DFT results

DFT-HSE06 run on C, boron substitutional (B(C)) in a sheet, 1 in 32 finished: work function = 5.15 eV
DFT-PBE run on wurtzite InSb(11-20) slab (P63mc), 9.4 Å film finished: theoretical band gap = 0.93 eV; vs measured: bulk InSb (sphalerite, F-43m): band gap = 0.17 eV (300 K, direct)
DFT-PBE run on Na3Cl2I (P-3m1), Te substituting for I, under +2.4% of biaxial strain in the (0001) plane (on the ordered crystal's own axes), 1 in 4 finished: lattice constant a = 4.328 Å, lattice constant c = 10.26 Å, mean distance from the doped site to its 6 nearest neighbours = 3.209 Å, change in volume per atom = 1.095 %
vdW-DF-C09 run on monoclinic ordered In0.5Ga0.25Al0.25Sb0.375As0.625 (Cm) finished: formation energy = -0.19 eV per atom
DFT (LDA) run on orthorhombic ordered Sn0.25Ge0.75 (Pmn21), boron replacing germanium (B(Ge)) (next to 4 Ge), 4.17% B finished: density of states within about 0.4 eV of the Fermi level = 0.104 states/eV per atom
RPBE+U run on trigonal MgHgZnS3(11-20) slab (P3m1), 4.0 Å film (remark: doubtful: it includes the strain energy of another functional's geometry) finished: surface energy = 0.10 J/m²
DFT (LDA) run on NiB, (001) film, about 9 Å thick, with P for the outermost B finished: density of states within about 0.2 eV of the Fermi level = 0.315 states/eV per atom
DFT (LDA) run on rock-salt NbC (Fm-3m) finished: volume = 10.8 Å³ per atom; vs measured: volume = 11.16 Å³/atom (diffraction)